1. Co3Rh2NiAl6 in Immm: PET-OMat-S (machine-learned potential) formation energy -0.74 eV per atom
2. Cd3Zn4Te7 in R3m: DFT (r2SCAN) formation energy -0.54 eV per atom
3. Sn2Mo2S5Se3 in Cm, two-dimensional (2D) nanosheet, 1-layer-thick film: r²SCAN+D3(BJ) formation energy -0.43 eV per atom
4. Al4Te4BrClI2 in P1: r²SCAN+D3(BJ) formation energy -0.88 eV per atom
5. Y8Cu3Au3Zn2 in I4/mmm: DFT (r2SCAN) formation energy -0.55 eV per atom
6. SrAl2O4 in Ama2: DFT (r2SCAN) formation energy -3.31 eV per atom; vs observed: SrAl2O4 (P21): formation enthalpy = -2325 kJ/mol, or -3.442 eV/atom (298 K, Barin's thermochemical tables)
7. BaSrTl4S4 in P2/m: BEEF-vdW formation energy -1.17 eV per atom
8. Y3RhGa3Si2 in P-62m: DFT (PBEsol) formation energy -0.86 eV per atom
9. LaPd2Ga in P63/mmc: DFT (r2SCAN) formation energy -0.87 eV per atom
10. ZrTiAg8 in C2/m: hybrid DFT (HSE06) formation energy 0.05 eV per atom
11. ZrTiFe2H2 in C2/m: hybrid DFT (HSE06) (remark: doubtful: a missing or small moment may come from starting with too little spin, or none) formation energy 0.09 eV per atom
12. NbF4 in I4/mmm: rVV10 formation energy -3.06 eV per atom
13. Cu2CdSiSSe3 in Cm: hybrid DFT (HSE06) formation energy -0.56 eV per atom
14. Pd2In in Pnma: optPBE-vdW (remark: doubtful: it includes the strain energy of another functional's geometry) formation energy -0.46 eV per atom; vs observed: formation enthalpy = -181.2 kJ/mol (powder, 320 K, liquid-tin solution calorimetry)
15. SrCa3Cu4 in P3m1: DFT (r2SCAN) formation energy -0.09 eV per atom
16. RbScTl2Cl6 in R3: DFT (r2SCAN) (remark: doubtful: it includes the strain energy of another functional's geometry) formation energy -1.90 eV per atom
17. In5AlP6 in R3: hybrid DFT (HSE06) formation energy -0.38 eV per atom
18. Zr3V3C in Fd-3m: vdW-DF2 (remark: doubtful: it includes the strain energy of another functional's geometry) formation energy -0.22 eV per atom
19. Ba4Sr3Ca2 in C2/m: vdW-DF3-opt2 (remark: doubtful: it includes the strain energy of another functional's geometry) formation energy 0.03 eV per atom
20. Zr2In in C2/m: MACE-MPA-0 (machine-learned potential) formation energy -0.23 eV per atom
21. AgGaSn2 in P4/mmm: WC (remark: doubtful: it includes the strain energy of another functional's geometry) formation energy 0.03 eV per atom
22. InGa3PAs3 in P1: r²SCAN+D3(BJ)-ATM formation energy -0.41 eV per atom
23. KIrS2 in R-3m: mBEEF (remark: doubtful: it includes the strain energy of another functional's geometry) formation energy -0.73 eV per atom
24. ZrCuGe in I4/mmm: PET-OMAD-S (machine-learned potential) formation energy -0.66 eV per atom